DFT results

According to r2SCAN meta-GGA, intermetallic MnOs (#187) has a volume of 14 Å³ per atom.
According to r2SCAN meta-GGA, intermetallic CaMg (#221) has a volume of 31 Å³ per atom.
At the r2SCAN+rVV10 level, lead sulfide (Pb6S5) (#12) shows a volume of 27 Å³ per atom.
At the r2SCAN meta-GGA level, barium scandium oxide (Ba3Sc2O7) (#139) shows a volume of 16 Å³ per atom.
At the r2SCAN meta-GGA level, NaLiS (P4/nmm) shows a volume of 17 Å³ per atom.
According to r2SCAN+U, aluminum vanadium oxide (AlVO3) (#161) has a volume of 9 Å³ per atom.
At the r2SCAN meta-GGA level, cobalt aluminum silicide (Co2AlSi) (#225) shows a volume of 11 Å³ per atom.
According to r2SCAN meta-GGA, GeSiTi (#15) has a volume of 15 Å³ per atom.
According to r2SCAN+rVV10, C2F6S (#11) has a volume of 13 Å³ per atom.
At the r2SCAN+U level, copper hafnium fluoride (CuHfF6) (#12) shows a volume of 16 Å³ per atom.
At the r2SCAN meta-GGA level, hafnium copper silicide (HfCuSi2) (#129) shows a volume of 15 Å³ per atom.
At the r2SCAN meta-GGA level, intermetallic Sm3Mn4Sn4 (#71) shows a volume of 23 Å³ per atom.
According to r2SCAN meta-GGA, zinc-blende gallium(III) nitride (#216) has a volume of 11 Å³ per atom. Experiment gives GaN (P63mc) a volume of 11.52 Å³/atom (diffraction).
At the r2SCAN meta-GGA level, titanium iron antimonide (Ti5Fe4Sb4) (#160) shows a volume of 17 Å³ per atom.
At the HSEsol level, Se2TeZn3 (#9) shows a volume of 24 Å³ per atom.
According to r2SCAN meta-GGA, C2Hf3O (#12) has a volume of 12 Å³ per atom.